Calculated properties

Task: estimate the r2SCAN result for NbP in I41md, tetragonal ((001) biaxial strain, ε_∥ = -3%, ε_⊥ = 0).
Answer: computed band gap 0.00 eV
Measurements on unstrained NbP (I41md) find a band gap of 0 eV (a metal, no gap).

Task: estimate the PBE result for Au3Pd2Cu2Al2 in P3m1, trigonal (remark: doubtful: it includes the strain energy of another functional's geometry).
Answer: energy of formation -0.36 eV per atom

Task: estimate the PBEsol result for an atomically thin sheet of InCr3O4Cl4 (both in-plane lattice constants changed by -1.5%).
Answer: net moment 0.75 μB per atom

Q: What does PBEsol give for CdZnGa4O8 in F-43m, cubic (remark: without LO-TO splitting)?
A: The top optical phonon is 737 cm⁻¹.

Q: What does r2SCAN give for Zn3Te2S in Cmc21, orthorhombic?
A: The density is 5.295 g/cm³, the mean distance to the nearest neighbour is 2.447 Å, the lattice constant a is 12.45 Å, the lattice constant b is 7.158 Å, the lattice constant c is 6.808 Å and the mean distance from the Te site to its 4 nearest neighbours is 2.644 Å.

Q: What does PBEsol give for Ru4GeSi3 in R3, rhombohedral ([0001] axis strained uniaxially by +1.5%)?
A: The energy relative to the unstrained cell is 2.985 meV/atom and the uniaxial stress, positive in tension is 4.878 GPa.

Task: estimate the PBE+U result for CuFeW2O8 in C2/c, monoclinic.
Answer: energy of formation -1.87 eV per atom

Q: What does PBEsol give for SnGe4Pb in P3m1?
A: The density of states within about 0.2 eV of the Fermi level is 0.128 states/eV per atom.

Q: What does rev-vdW-DF2 give for a sheet of HfS2?
A: The electron affinity is 5.31 eV.

Q: What does PBE give for rutile GeO2 in P42/mnm (-1% biaxial strain in the (001) plane) (remark: doubtful)?
A: The mean electronic relative permittivity is 4.519 and the long-wavelength refractive index (mean over directions) is 2.126.
In experiments on unstrained GeO2 (P42/mnm), the electronic permittivity is 4.1 (in the basal plane). In experiments on unstrained GeO2 (tetragonal, rutile, P42/mnm), the refractive index is 2.05.

Task: estimate the r2SCAN result for Hf2N2O in C2/c, monoclinic (remark: doubtful).
Answer: hole mass (harmonic mean over directions) 0.749 m_e

Q: What does PBE give for Pd2GeSi in Pm?
A: The mean distance from the Pd site to its first shell of neighbours is 2.687 Å.

Task: estimate the PBEsol result for ScAlO3 in R32, rhombohedral (R32-type order, 75% pairs of dissimilar atoms).
Answer: lattice constant a 5.064 Å, lattice constant c 13.57 Å, density 3.965 g/cm³ and mean distance to the nearest neighbour 1.956 Å
Measurements on ScAlO3 (perovskite, Pnma) find a density of 4.28 g/cm³.

Q: What does PET-OMat-S (machine-learned potential) give for Ni3Ag3Al2 in Pmm2, orthorhombic ((001) biaxial strain, ε_∥ = +2%, ε_⊥ = 0)?
A: The energy relative to the unstrained cell is 9.535 meV/atom and the mean in-plane stress, positive in tension is 5.107 GPa.

Task: estimate the PBE result for PbZnSe2 in P3m1, trigonal (P = 2 GPa).
Answer: lattice constant a 4.068 Å, lattice constant c 8.148 Å, density 6.122 g/cm³, mean distance to the nearest neighbour 2.572 Å, shortest distance from Zn to its first shell of neighbours 2.451 Å and longest distance from Zn to its first shell of neighbours 2.555 Å

Task: estimate the Stillinger-Weber (force field) result for sphalerite (ZnS).
Answer: volume 19.7 Å³ per atom
In the lab, it shows a volume of 19.78 Å³/atom (diffraction).